compound & symmetry & system & functional & remark & result & experiment \\
\hline
WSnTe$_4$ (tungsten tin telluride) & Cm, no. 8 & - & r2SCAN+rVV10 & - & density 8.205 g/cm3; average nearest-neighbour interatomic distance 2.819 Å; cell parameter a 13.94 Å; lattice parameter b 3.645 Å; c lattice constant 6.571 Å; β angle of the conventional unit cell 99.67 degrees & - \\
TiMo$_2$TaS$_8$ (titanium molybdenum tantalum sulfide) & P$\bar{6}$m2, no. 187 & +0.8% [1$\bar{1}$00] uniaxial strain & HSE06+D3(BJ) & - & computed band-gap energy 0.00 eV & - \\
Cd5SSeTe3 & R3m & +3% biaxial strain in the (0001) plane & r2SCAN & - & energy relative to the unstrained structure 12.48 meV atom⁻¹; mean in-plane stress (negative in compression) 2.162 GPa & - \\
intermetallic ScPd$_2$ & Fd$\bar{3}$m, no. 227 & - & PET-OMat-S (machine-learned potential) & - & G$_H$ 49.73 GPa; polycrystalline Young's modulus (Hill) 132.8 GPa; elastic tensor component C$_{11}$ 178.7 GPa; elastic tensor component C$_{12}$ 111.7 GPa; elastic tensor component C$_{44}$ 64.78 GPa; Poisson's ratio from the Hill-averaged bulk and shear moduli 0.335 & - \\
Cu$_2$CoAlO$_4$ (copper cobalt aluminum oxide) & P$\bar{3}$m1, no. 164 & - & MS-PBEl & - & directionally averaged hole effective mass (harmonic mean) 6.152 m0 & - \\
ordered Ag$_4$Al$_{1.5}$Ga$_{1.5}$ & Pm, no. 6 & Pm ordering, 29% unlike pairs & HSE12s & - & computed band-gap energy 0.00 eV & - \\
2H-NbS2 & P63/mmc & - & RPA@r2SCAN & doubtful: a label or description may not fit the structure that was computed & heat of formation -1.23 eV atom⁻¹ & NbS2 (phase not stated): formation enthalpy -356 kJ/mol (298.15 K) \\
Bi2Cu3K2Rb & R-3m, no. 166 & - & LDA & - & directionally averaged hole effective mass (harmonic mean) 0.508 m0 & - \\
Cs$_3$In$_3$Sb$_2$ (cesium indium antimonide) & R$\bar{3}$m, no. 166 & - & PBEsol & doubtful: the average over energy may be far from the value at the Fermi level itself, and can even change the other way & density of states N(E) averaged over approximately E$_F$ ± 0.2 eV 1.058 states/eV per atom & - \\
L12-ordered CrPt$_3$ & - & (110) in-plane biaxial strain of +1.5% & CHGNet 0.3.0 (machine-learned potential) & - & energy relative to the unstrained structure 4.036 meV atom⁻¹; mean in-plane stress (negative in compression) 2.856 GPa & - \\
intermetallic Ta$_3$Ni$_4$ & I4/mmm, no. 139 & - & r2SCAN & - & cell parameter a 3.144 Å; c lattice constant 19.41 Å; density 13.46 g/cm3; average nearest-neighbour interatomic distance 2.577 Å; minimum distance from Ta to its nearest neighbors 2.577 Å; distance from tantalum to the furthest atom in its first coordination sphere 3.151 Å & - \\
MnCoC$_2$ (manganese cobalt carbide) & Amm2, no. 38 & under 6 GPa pressure & HSE06 & - & computed band-gap energy 0.00 eV & - \\
WTi$_2$S$_2$Te$_4$ & P3m1, no. 156 & at the lattice parameters of WMo$_2$S$_2$Te$_4$ & r2SCAN+D3(BJ) & - & computed band-gap energy 0.00 eV & - \\
FeSbTe & P2$_1$/c, no. 14 & +2.25% [100] uniaxial strain, lateral dimensions fixed & r2SCAN & doubtful & average electron effective mass 2.77 m0 & - \\
CoNb2O6 & C2/m & - & PBEsol & - & volume per atom 12.0 Å³/atom & CoNb2O6 (Pbcn): volume 11.32 Å³/atom (diffraction) \\
TaIr & Cmcm & - & MACE-MPA-0 (machine-learned potential) & - & volume per atom 16.3 Å³/atom & TaIr (Pmma): volume 15.47 Å³/atom (diffraction) \\
intermetallic MoCrPt$_6$ & P4/mmm, no. 123 & (100) in-plane biaxial strain of +1% & PBEsol+DMFT & - & largest long-lived d-shell local moment in the paramagnetic state 3.967 μB; largest instantaneous d-electron local moment 4.114 μB & - \\
AuSi$_4$Sb$_2$ & C2/m, no. 12 & (001) in-plane biaxial strain of +2% & r2SCAN & - & cell parameter a 14.12 Å; lattice parameter b 3.877 Å; c lattice constant 6.284 Å; density 5.866 g/cm3; average nearest-neighbour interatomic distance 2.512 Å; minimum distance from Sb to its nearest neighbors 2.633 Å & - \\
LaScAl$_2$O$_6$ (lanthanum scandium aluminum oxide) & Imm2, no. 44 & (001) in-plane biaxial strain of -0.8% & PBEsol & - & computed band-gap energy 3.66 eV & - \\
GeH$_3$BCl$_5$PSn & P2$_1$/m, no. 11 & under 1 GPa pressure & HSE06+D3(BJ) & - & average electron effective mass 1.01 m0 & - \\
Co$_2$FeSi (cobalt iron silicide) & Fm$\bar{3}$m, no. 225 & - & optPBE-vdW & - & magnetization M 1.33 μB per atom & saturation moment per atom 1.48 μB (full Heusler) \\
intermetallic Mg$_5$Co$_6$Al & Immm, no. 71 & - & AM05 & - & density of states N(E) averaged over approximately E$_F$ ± 0.4 eV 1.019 states/eV per atom; spin polarization P close to the Fermi level -58.86 % & - \\
Sc$_5$CuSe$_6$S$_2$ & R3m, no. 160 & - & B3PW91 & - & computed band-gap energy 2.28 eV & - \\
Cr$_4$AgZnSe$_8$ (chromium silver zinc selenide) & F$\bar{4}$3m, no. 216 & - & PBEsol+DMFT & - & largest long-lived d-shell local moment in the paramagnetic state 3.229 μB; largest instantaneous d-electron local moment 3.447 μB & - \\
SiCP2 & P1 & - & r2SCAN & - & relative energy E$_{rel}$ (reference: Pmn21 ordering) -140.3 meV atom⁻¹ & - \\
B2 TaRu & - & under 4.5 GPa pressure & r2SCAN-L & - & density of states N(E) averaged over approximately E$_F$ ± 0.2 eV 1.571 states/eV per atom; mean Fermi velocity ⟨v$_F$⟩ 3.375 10⁵ m/s & - \\
Co3Al2 & R-3m & - & MS0 & - & density of states N(E) averaged over approximately E$_F$ ± 0.2 eV 0.208 states/eV per atom; spin polarization P close to the Fermi level 71.14 %; largest atomic spin magnetic moment 1.089 μB & - \\
intermetallic W$_3$Pb & Pm$\bar{3}$n, no. 223 & - & PET-OMAD-S (machine-learned potential) & - & G$_H$ 88.82 GPa; polycrystalline Young's modulus (Hill) 237.2 GPa; elastic tensor component C$_{11}$ 440.8 GPa; elastic tensor component C$_{12}$ 138.9 GPa; elastic tensor component C$_{44}$ 61.35 GPa; Poisson's ratio from the Hill-averaged bulk and shear moduli 0.335 & - \\
ZnGa2SnO6 & R3 & - & HSE06 & - & computed band-gap energy 3.74 eV & - \\
C12H12O4 & C2/m & at 4.5 GPa & HSE06+BSE & - & binding energy of the first direct exciton 2.579 eV; lowest dipole-allowed exciton energy 4.479 eV; refractive index at 589 nm including excitonic effects 1.781 & - \\
intermetallic W$_2$CoAg & Pmm2, no. 25 & under 6 GPa pressure & r2SCAN & - & cell parameter a 2.681 Å; lattice parameter b 4.381 Å; c lattice constant 4.854 Å; density 15.57 g/cm3; average nearest-neighbour interatomic distance 2.666 Å; minimum distance from Ag to its nearest neighbors 2.659 Å & - \\
intermetallic Fe$_7$Ni & I4/mmm, no. 139 & - & N12 & - & volume per atom 11.0 Å³/atom & - \\